{"formula": "CdZnO2", "sg": "Cmc21, orthorhombic", "case": "(010) facet, 12.6 Å thick", "xc": "HSE06 hybrid DFT", "calculated smallest direct gap [eV]": 1.299}
{"formula": "Ta2InSe2S2", "sg": "Imm2, orthorhombic", "case": "(100) facet, 6.8 Å thick", "xc": "HSE06 hybrid DFT", "remark": "doubtful: the gap is so narrow that the bands may be crossed or inverted", "calculated smallest direct gap [eV]": 0.056}
{"formula": "In4GaAs3Sb2", "sg": "R3m", "case": "(11-20) surface, 4.4 Å film", "xc": "HSE12+SOC", "calculated smallest direct gap [eV]": 2.329}
{"formula": "α-lithium magnesium nitride", "sg": "F-43m, cubic", "case": "(110) facet, 8.8 Å thick", "xc": "HSE06 hybrid DFT", "calculated smallest direct gap [eV]": 2.362, "experiment": "bulk LiMgN (alloy, Fm-3m): band gap 3.2 eV (photoacoustic spectroscopy)"}
{"formula": "NaTaN2", "sg": "I-42d", "case": "(110) surface, 7.5 Å film", "xc": "GW (G₀W₀@r2SCAN)", "calculated smallest direct gap [eV]": 2.538}
{"formula": "RbAu2AsS4", "sg": "I222, orthorhombic", "case": "(010) facet, 11.8 Å thick", "xc": "HISS", "calculated smallest direct gap [eV]": 3.095}
{"formula": "tetragonal scheelite lutetium niobate", "case": "(001) facet, 10.7 Å thick", "xc": "HISS", "calculated smallest direct gap [eV]": 6.134}
{"formula": "Ge3O4", "sg": "Pbam, orthorhombic", "xc": "DFT-LDA", "calculated smallest direct gap [eV]": 1.757}
{"formula": "cesium magnesium iodide", "sg": "P63/mmc, hexagonal", "case": "(10-10) facet, 21.1 Å thick", "xc": "GGA-PBEsol", "calculated smallest direct gap [eV]": 3.305, "experiment": "bulk CsMgI3 (CsNiCl3 type, P63/mmc): band gap 4.8 eV (approximate value)"}
{"formula": "Ge4SSe2Te", "sg": "Pm", "case": "sheet, 2 layers", "xc": "rVV10", "calculated smallest direct gap [eV]": 0.960}
{"formula": "Y2AsSb", "sg": "P63/mmc, hexagonal", "case": "(11-20) facet, 8.3 Å thick", "xc": "HSE06 hybrid DFT", "calculated smallest direct gap [eV]": 0.808}
{"formula": "thorium nitride fluoride", "sg": "R-3m, rhombohedral", "case": "(10-10) facet, 4.6 Å thick", "xc": "HSE06 hybrid DFT", "calculated smallest direct gap [eV]": 2.109, "experiment": "bulk ThNF (R-3m): band gap 3.0 eV (approximate experimental value)"}
{"formula": "CdHg2Se3", "sg": "Cc, monoclinic", "case": "(010) facet, 19.5 Å thick", "xc": "DFT-LDA", "calculated smallest direct gap [eV]": 0.254}
{"formula": "Ti3Pt2NiGe3", "sg": "Imm2, orthorhombic", "xc": "HSE06 hybrid DFT", "calculated smallest direct gap [eV]": 1.285}
{"formula": "BaAgSbSe3", "sg": "P21/m", "case": "(010) surface, 6.3 Å film", "xc": "HISS+SOC", "calculated smallest direct gap [eV]": 1.338}
{"formula": "KAuC2", "sg": "P4/mmm, tetragonal", "case": "(110) facet, 9.0 Å thick", "xc": "optB88-vdW", "calculated smallest direct gap [eV]": 1.940}